Computed values

Task: estimate the r2SCAN result for TiWNb2O8 in Cmmm.
Answer: volume 11.3 Å³ per atom

Q: What does rVV10 give for tin replacing platinum (SnPt) in In7Pt3 in Im-3m (1-in-12 replacement)?
A: The density of states within about 0.4 eV of the Fermi level is 0.272 states/eV per atom.

Task: estimate the r2SCAN+SOC result for tantalum replacing titanium (TaTi) in MoTi2Ge6 in C222 (1-in-8 replacement) (remark: doubtful: it includes the strain energy of another functional's geometry).
Answer: substitution energy 0.67 eV

Task: estimate the SevenNet-0 (machine-learned potential) result for PbGe3Si4C4Sn4 in C2.
Answer: formation energy 0.46 eV per atom

Task: estimate the MS-B86bl result for OsHfAs in P-62m (remark: doubtful: it includes the strain energy of another functional's geometry).
Answer: formation energy -0.61 eV per atom

Q: What does r2SCAN give for a neutral missing iron atom (VFe) in β-LFP (periodic cell with 28 atoms)?
A: The mean outward shift of the defect site's first shell of neighbours is 0.113 Å and the largest shift of a host atom is 0.160 Å.

Q: What does PBEsol give for Hf3Si in Pm-3n?
A: The density of states within about 0.4 eV of the Fermi level is 1.064 states/eV per atom.

Task: estimate the PBEsol result for a Cu3Ti2Si(10-10) slab in P63/mmc (thickness t = 12.6 Å).
Answer: work function 4.09 eV

Q: What does PBEsol give for a neutral missing molybdenum atom (Va_{Mo}) in MoV2Si in Ama2 (32-atom cell, chemical potentials of the pure elements)?
A: The formation energy is 3.15 eV.

Q: What does HISS give for In2AgSc3 in P4/mmm?
A: The density of states within about 0.2 eV of the Fermi level is 0.449 states/eV per atom.

Task: estimate the HSE06 result for the (010) surface of TiTa2Mo in Immm (9.2 Å film) (remark: doubtful: it includes the strain energy of another functional's geometry).
Answer: surface energy 2.43 J/m²

Task: estimate the LDA result for a m-hafnia(100) slab (thickness t = 10.0 Å).
Answer: theoretical smallest direct gap 3.624 eV
Experiment gives bulk HfO2 (monoclinic, P21/c) a smallest direct gap of 5.61 eV (powder, 300 K, diffuse reflectance).

Q: What does HSE06 give for an ordered In0.5Al0.5P0.25As0.75(11-20) slab in P3m1 (thickness t = 10.3 Å)?
A: The mean distance to the nearest neighbour is 2.467 Å, the distance between the film's outermost nuclei is 9.153 Å and the shortest distance between two atoms is 2.281 Å.

Q: What does HSE06 give for Se substituting for Te (site 1 of 3) in Cd6STe5 in C222 (1 in 20)?
A: The theoretical widest gap near the Fermi level is 1.483 eV and the theoretical gap between filled and empty levels is 1.483 eV.

Task: estimate the r2SCAN result for a Co5Mo(10-10) slab in P-62m (thickness t = 15.1 Å) (remark: doubtful).
Answer: magnetic moment 1.20 μB per atom

Q: What does PBEsol+DMFT give for NiHfSb in Pmma?
A: The largest lasting moment of a d shell in the paramagnet is 0.022 μB, the largest instantaneous moment of a d shell is 1.032 μB and the mass enhancement of the quasiparticles is 1.068.

Q: What does WC give for Au2Ca5 in P-1?
A: The density of states within about 0.4 eV of the Fermi level is 0.810 states/eV per atom.

Task: estimate the r2SCAN+rVV10 result for Co4Sc3LaGe2Si2 in I4mm.
Answer: density of states within about 0.4 eV of the Fermi level 0.670 states/eV per atom and energy of mixing from La2Co2GeSi and Sc2Co2GeSi in the P4mm structure 62.15 meV/atom

Q: What does r2SCAN+SOC give for a neutral missing niobium atom (VNb) (site 1 of 3) in Nb2TaC3 in C2/m (periodic cell with 36 atoms)?
A: The density of states within about 0.4 eV of the Fermi level is 0.295 states/eV per atom.

Task: estimate the HISS result for a CuNiSrSi(11-20) slab in P-6m2 (thickness t = 6.1 Å).
Answer: density of states within about 0.2 eV of the Fermi level 0.563 states/eV per atom

Task: estimate the PBEsol result for Mn3N2 (manganese(II) nitride) in R-3c.
Answer: magnetic moment 0.71 μB per atom

Task: estimate the HSE06 result for an InSc2Y3N6(100) slab in C2/m (thickness t = 10.0 Å).
Answer: ionization energy 3.59 eV

Q: What does HSE06 give for an α-IrV(100) slab (thickness t = 5.8 Å)?
A: The work function is 4.51 eV.

Q: What does HSE12 give for SbTeBr in P3m1?
A: The electron effective mass is 0.19 electron masses.

Task: estimate the HSE06 result for antimony replacing molybdenum (SbMo) in Al5Mo in C2/c (1-in-6 replacement).
Answer: density of states within about 0.4 eV of the Fermi level 0.303 states/eV per atom

Q: What does MS-PBEl give for FeUAs2 in P4/nmm?
A: The magnetic moment is 0.17 μB per atom.

Q: What does r2SCAN give for Au2PtMg3 in P4/mmm?
A: The volume is 16.8 Å³ per atom.

Task: estimate the LDA result for a ZnCu6(10-11) slab in R-3 (thickness t = 12.7 Å).
Answer: density of states within about 0.2 eV of the Fermi level 0.303 states/eV per atom

Q: What does DD-PBE0 give for silver replacing indium (AgIn) in orthorhombic yttrium indium oxide (1-in-8 replacement)?
A: The theoretical widest gap near the Fermi level is 2.712 eV and the theoretical gap between filled and empty levels is 2.712 eV.
In the lab, undoped YInO3 (P63cm) shows a band gap of 3.8 eV (powder, diffuse reflectance edge).

Task: estimate the HISS result for a CuNi2(001) slab in I41/amd (thickness t = 15.7 Å) (remark: doubtful: it includes the strain energy of another functional's geometry).
Answer: surface energy -0.96 J/m²

Task: estimate the PBEsol result for tin replacing zinc (SnZn) (site 1 of 5) in Zn15Cu in P-6m2 (1-in-45 replacement) (remark: doubtful).
Answer: substitution energy 1.20 eV

Task: estimate the PBEsol+DMFT result for GaNbZr in P4/nmm.
Answer: largest lasting moment of a d shell in the paramagnet 0.094 μB, largest instantaneous moment of a d shell 1.737 μB and mass enhancement of the quasiparticles 1.056